{"formula": "MoSSe", "sg": "P3m1, No. 156", "xc": "PET-OMat-S+D3(BJ) (machine-learned potential)", "mean atomic volume [Å³ per atom]": 18.5}
{"formula": "BaCdAs2O7", "sg": "P-1", "xc": "MACE-MPA-0 (machine-learned potential)", "mean atomic volume [Å³ per atom]": 15.5}
{"formula": "eta-AuSn4", "sg": "Ccce", "xc": "GGA-PBEsol", "mean atomic volume [Å³ per atom]": 24.9, "expt.": "AuSn4 (Aea2): volume = 24.84 Å³/atom (diffraction)"}
{"formula": "Y2Sc2InN5", "sg": "C2/m, No. 12", "xc": "PET-OMat-S+D3(BJ) (machine-learned potential)", "mean atomic volume [Å³ per atom]": 12.8}